Crystal; Space group; Case; Theory; Remark; Result; experiment
SnPb6SeTe6; R3m, #160; -; PET-OMAD-S (machine-learned potential); -; "shear modulus (Hill average) 20.75 GPa; Young's modulus (Hill average) 53.33 GPa; Poisson's ratio (Hill average) 0.285; longitudinal speed of sound in a polycrystal 2.921 km/s; transverse speed of sound in a polycrystal 1.601 km/s; elastic Debye temperature 166.8 K"; -
cubic BaZrO3; Pm-3m, #221; initial space group R3m; DFT-LDA; doubtful: it includes the strain energy of another functional's geometry; formation energy -3.82 eV per atom; formation enthalpy -1780 kJ/mol (298 K, Barin's thermochemical tables)
PbTiO3; P4mm, #99; +3.6% (001) biaxial strain; vdW-DF-C09; -; "energy relative to the unstrained cell 27.86 meV/atom; mean in-plane stress, positive in tension 9.723 GPa"; -
RuCoNi2Si8; Cm, #8; -; SevenNet-0 (machine-learned potential); -; volume 13.7 Å³ per atom; -
LaTaO2S2; R-3m, #166; -; DFT (PBEsol); -; "lattice constant a 3.720 Å; lattice constant c 25.74 Å; density 6.717 g/cm³; mean distance to the nearest neighbour 2.394 Å"; -
PbRuO3; Pm-3m, #221; -; DFT-LDA; doubtful; net magnetic moment 0.25 μB per atom; -
CuNbO3; R-3c, #167; -; DFT (PBEsol); -; mean electron effective mass 0.51 electron masses; -
BiAsTa2O4S4; -; 2D slab, lattice parameters set to BiPTa2O4S4 values; WC; doubtful; electron affinity 4.08 eV; -
ordered Sn0.125Si0.375Ge0.5; Cm, #8; +0.8% (001) biaxial strain; DFT (PBE); -; "lattice constant a 13.46 Å; lattice constant b 8.155 Å; lattice constant c 9.691 Å; density 4.274 g/cm³; mean distance to the nearest neighbour 2.458 Å; shortest distance from Si to its first shell of neighbours 2.412 Å"; -
PtGe; P213; -; LAK; doubtful: it includes the strain energy of another functional's geometry; formation energy -0.22 eV per atom; PtGe (Pnma): formation enthalpy -91 kJ/mol (by direct synthesis calorimetry)
Li2NbBiO6; R3; -; DFT-LDA; -; hole mass (harmonic mean over directions) 1.932 m_e; -
AuIn; R-3m, #166; -; DFT (PBEsol); -; formation energy -0.14 eV per atom; AuIn (phase not stated): formation enthalpy -10.8 kcal/mol (298.15 K)